Calculated properties

According to PBEsol, Pd8Ni3Pt (P1) (-1.6% uniaxial strain along [100]) has a volume of 13.7 Å³ per atom. At the HSE06+D3(BJ) level, C7H5IO2 (#4) (at 1.5 GPa) shows a volume of 10.7 Å³ per atom. Experiment gives C7H5IO2 (P21) at ambient pressure a volume of 11.98 Å³/atom (153 K, diffraction). At the HSE06 level, Sc4PtNi2Al (#166) (-0.5% biaxial strain in the (0001) plane) shows a volume of 17.2 Å³ per atom. At the HSE06 level, TaRuFeAl (#216) shows a volume of 13.6 Å³ per atom. At the r²SCAN level, Zr3SiO (Cmcm) shows a volume of 16.5 Å³ per atom. According to r²SCAN, MnGe2 (#140) (remark: doubtful) has a volume of 14.9 Å³ per atom. According to r²SCAN, Zn2Si (Fm-3m) has a volume of 16.6 Å³ per atom. According to PBEsol, Ca5Te4Se (#12) has a volume of 30.0 Å³ per atom.